First-principles data

Q: What does DFT-PBEsol give for Hf2FeN (P6_3/mmc)?
A: The mean density of states in a window of roughly ±0.2 eV centred on EF is 0.433 states/eV per atom, the spin polarization ratio near the Fermi energy is -2.13 %, the maximum local spin moment is 0.988 μB and the local orbital moment on the most magnetic species is 0.007 μB.

Task: estimate the OFR2 result for CaCu4P2 (P4_2/mnm).
Answer: mean density of states in a window of roughly ±0.4 eV centred on EF 0.201 states/eV per atom

Task: estimate the DFT-PBEsol result for Ba4TiRu3O12 (R-3m) (remark: doubtful).
Answer: enthalpy of formation -2.29 eV per atom

Task: estimate the DFT-HSE06 result for CdZn2O3 (P3m1).
Answer: volume per atom 13.4 Å^3/atom

Q: What does MACE-MPA-0 (machine-learned potential) give for Fe14CoNi (I4/mmm)?
A: The volume per atom is 11.8 Å^3/atom.

Q: What does DFT-PBEsol give for K2Li2HfSe4 (C2/m) (remark: doubtful)?
A: The relative permittivity εr (electronic contribution, averaged over directions) is 6.256 and the static refractive index n(0) averaged over directions is 2.501.

Task: estimate the rigid-ion Morse (force field) result for α-cristobalite SiO2 (P41212).
Answer: volume per atom 13.3 Å^3/atom
Measurements on it find a volume of 14.27 Å³/atom (diffraction).

Q: What does DFT-r2SCAN give for IrPtCuAl6 (P4mm)?
A: The density ρ is 6.703 g/cm³, the average nearest-neighbour interatomic distance is 2.533 Å, the cell parameter a is 4.255 Å, the c lattice constant is 8.384 Å and the average Ir-site bond length (10 nearest neighbors) is 2.595 Å.